Simulation summary

## CaLi2Si in Fm-3m
TPSS results
calculated electronic band gap: 0.00 eV

## In3NaP4Sr in P-43m
DFT-PBE results
calculated electronic band gap: 0.27 eV

## S2W in Pa-3
SCAN results
calculated electronic band gap: 0.00 eV
observed: S2W (2H, P63/mmc): band gap = 1.35 eV (bulk)

## ordered GaP0.8As0.2 in I-4m2
DFT (r2SCAN) results
calculated electronic band gap: 1.72 eV
observed: GaP0.8As0.2 (alloy, F-43m): band gap = 2.2 eV (300 K)

## AlN in P63/mmc
AM05 results
calculated electronic band gap: 4.67 eV
observed: AlN (hexagonal): band gap = 6.2 eV (300 K, direct)

## zinc-blende TeZn, (001) in-plane biaxial strain of -1.5%
WC results
calculated electronic band gap: 1.23 eV
observed: unstrained TeZn (zincblende, F-43m): band gap = 2.28 eV (300 K)

## ordered Ge1.5Si1.5N4 in P-6, (0001) in-plane biaxial strain of +2.4%
hybrid DFT (HSE06) results
calculated electronic band gap: 4.15 eV

## Bi2SeTe2, 2D slab, in-plane ε_xx = ε_yy = +2.4%
PBE0@PBE results
calculated electronic band gap: 1.71 eV